{"formula": "In4SbAs3", "sg": "P3m1", "case": "(0001) in-plane biaxial strain of -1.6%", "xc": "PBEsol0", "calculated smallest direct gap [eV]": 0.747}
{"formula": "Au2O3", "sg": "Fdd2", "xc": "PBEsol", "calculated smallest direct gap [eV]": 1.189}
{"formula": "Pb5Cl2Br8", "sg": "P4/n", "case": "on the lattice of Ba5Cl2Br8", "xc": "PBEsol", "calculated smallest direct gap [eV]": 2.592}
{"formula": "PbCdSSe", "sg": "P63mc", "case": "-2.25% [0001] uniaxial strain", "xc": "HSE06", "calculated smallest direct gap [eV]": 1.922}
{"formula": "rock-salt InN", "sg": "Fm-3m", "xc": "r²SCAN", "calculated smallest direct gap [eV]": 1.267, "measured": "InN (wurtzite, P63mc): band gap = 0.7 eV (298 K, approximate)"}
{"formula": "InScS3", "case": "sheet", "xc": "PBEsol", "calculated smallest direct gap [eV]": 0.818}
{"formula": "Cs4HfGeCl12", "sg": "R-3m", "xc": "rSCAN", "calculated smallest direct gap [eV]": 2.950}
{"formula": "Sc2InAl3Cd3O12", "sg": "Cm", "case": "in the Sc2InAl3Mg3O12 lattice", "xc": "LDA", "calculated smallest direct gap [eV]": 2.370}
{"formula": "In3GaSe2S2", "sg": "R3m", "case": "(0001) in-plane biaxial strain of +0.8%", "xc": "PBEsol+D3(BJ)", "calculated smallest direct gap [eV]": 0.405}
{"formula": "ScAlSi2O7", "sg": "C2", "xc": "PBE", "calculated smallest direct gap [eV]": 4.636}
{"formula": "Pb2SnHf3O9", "sg": "P-3m1", "xc": "revTPSS", "calculated smallest direct gap [eV]": 2.134}
{"formula": "In2Si2O7", "sg": "C2/m", "case": "+2.4% uniaxial strain along [100]", "xc": "HSE06@PBE", "calculated smallest direct gap [eV]": 4.662}
{"formula": "As2Se3", "case": "nanosheet", "xc": "HSE06+D3(BJ)", "calculated smallest direct gap [eV]": 1.345}
{"formula": "2H-SiGe", "xc": "PBE", "calculated smallest direct gap [eV]": 0.371}
{"formula": "InGa7P5As3", "sg": "Cm", "xc": "HSE06@PBE", "calculated smallest direct gap [eV]": 1.562}
{"formula": "SnSi7", "sg": "P3m1", "case": "(0001) in-plane biaxial strain of +1%", "xc": "GFN1-xTB (tight binding)", "remark": "doubtful: the gap is so narrow that the bands may be crossed or inverted", "calculated smallest direct gap [eV]": 0.462}
{"formula": "K2ClI", "sg": "P4/mmm", "case": "at 1 gigapascals", "xc": "HSE06@PBE", "calculated smallest direct gap [eV]": 4.657}
{"formula": "Sc2InN3", "sg": "P-3m1", "xc": "GW (G0W0@LDA)", "calculated smallest direct gap [eV]": 3.340}
{"formula": "Lu2TaNbO8", "sg": "P2", "xc": "WC", "calculated smallest direct gap [eV]": 3.635}
{"formula": "rock-salt NaF", "sg": "Fm-3m", "case": "-1% uniaxial strain along [110]", "xc": "PBE0@PBE", "calculated smallest direct gap [eV]": 9.044, "measured": "unstrained NaF (Fm-3m): band gap = 11.5 eV (approximate)"}
{"formula": "Pb2ZrHfO6", "sg": "R3m", "case": "+1.6% [0001] uniaxial strain", "xc": "HSE06@PBE", "calculated smallest direct gap [eV]": 4.137}
{"formula": "Ag2PbO2", "sg": "C2/c", "case": "-4.5% biaxial strain in the (001) plane, other dimensions held", "xc": "GLLB-SC", "calculated smallest direct gap [eV]": 2.805}
{"formula": "CaH2O2", "sg": "P-3m1", "case": "+4.5% biaxial strain in the (0001) plane", "xc": "GW (G0W0@PBE)", "calculated smallest direct gap [eV]": 6.444}
{"formula": "Ba2ZrSnO6", "sg": "P4/mmm", "case": "(001) in-plane biaxial strain of -1.2%", "xc": "PBEsol", "calculated smallest direct gap [eV]": 2.699, "measured": "unstrained BaZr0.5Sn0.5O3 (alloy, Pm-3m): band gap = 4.2 eV (UV-vis diffuse reflectance at room temperature)"}
{"formula": "Cs5RbBr6", "sg": "P2/m", "case": "-2.4% uniaxial strain along [100]", "xc": "vdW-DF-cx", "calculated smallest direct gap [eV]": 4.265}
{"formula": "LuSc3Ga2Al2O12", "sg": "R3", "case": "+2.4% [0001] uniaxial strain", "xc": "revTPSS", "calculated smallest direct gap [eV]": 4.298}
{"formula": "SnO2", "sg": "C2/c", "xc": "PBE", "calculated smallest direct gap [eV]": 1.089, "measured": "SnO2 (rutile, P42/mnm): band gap = 3.8 eV (powder, UV-vis-NIR diffuse reflectance)"}
{"formula": "Pb2ZrSnSe6", "sg": "Cm", "xc": "r²SCANh", "calculated smallest direct gap [eV]": 1.585}
{"formula": "LaYO3", "sg": "P3m1", "case": "in the LaScO3 lattice", "xc": "PBE", "calculated smallest direct gap [eV]": 4.490}
{"formula": "MgCdZn6O8", "sg": "Cm", "case": "+1% biaxial (001) strain at constant perpendicular cell length", "xc": "PBEsol", "calculated smallest direct gap [eV]": 0.723}
{"formula": "Ba4HfO6", "sg": "R-3c", "xc": "PBE0@PBE", "calculated smallest direct gap [eV]": 5.386}
{"formula": "GeSi2N4", "sg": "Pm", "case": "-1% uniaxial strain along [001]", "xc": "PBE", "calculated smallest direct gap [eV]": 3.508}